Simulation summary

Crystal	Symmetry	Method	Remark	Result	expt.
trigonal W₁₈CS₃₅	P3m1	vdW-DF3-opt2	-	ρ 7.67 g/cm^3; energy relative to competing phases 47 meV/atom	-
monoclinic Si₁₁C₁₃	Cm	HSE	-	magnetization M 0.00 Bohr magnetons per atom	-
tetragonal Pd₅AuSn₂	P4/mmm	r²SCAN	-	formation energy per atom -0.42 eV atom⁻¹	-
tetragonal La₇Ni₁₆	I4̄2m	r²SCAN	-	atomic volume 16.5 A^3/atom	volume = 17.06 Å³/atom (diffraction)
triclinic Cu₁₆RuSi₇O₂₄	P1	B3LYP	the magnetic order is undecided	magnetization M 0.04 Bohr magnetons per atom	-
(1 1 1)-oriented cubic rhodium surface	Fm3̄m	r²SCAN	-	γ_surf 2.27 J/m2	-
hexagonal CaAl₃	P6₃/mmc	r²SCAN	-	modulus of rigidity (G) 37 GPa; E-modulus 93 GPa	-
orthorhombic RaCoAl₄	Pmma	r²SCAN	-	magnetization M 0.00 Bohr magnetons per atom	-